Calculated properties

WCoMg2O6 (C2/m, No. 12)
functional: r2SCAN+U
volume: 11.4 Å³/atom

Pd3VS (Cc, No. 9)
functional: r²SCAN
volume: 14.9 Å³/atom

TiCoBiLa2N3 (P4/nmm, No. 129)
functional: PBEsol
volume: 16.4 Å³/atom

Zr2Ga (I4/mcm)
functional: r²SCAN
volume: 20.4 Å³/atom
expt.: volume = 20.39 Å³/atom (diffraction)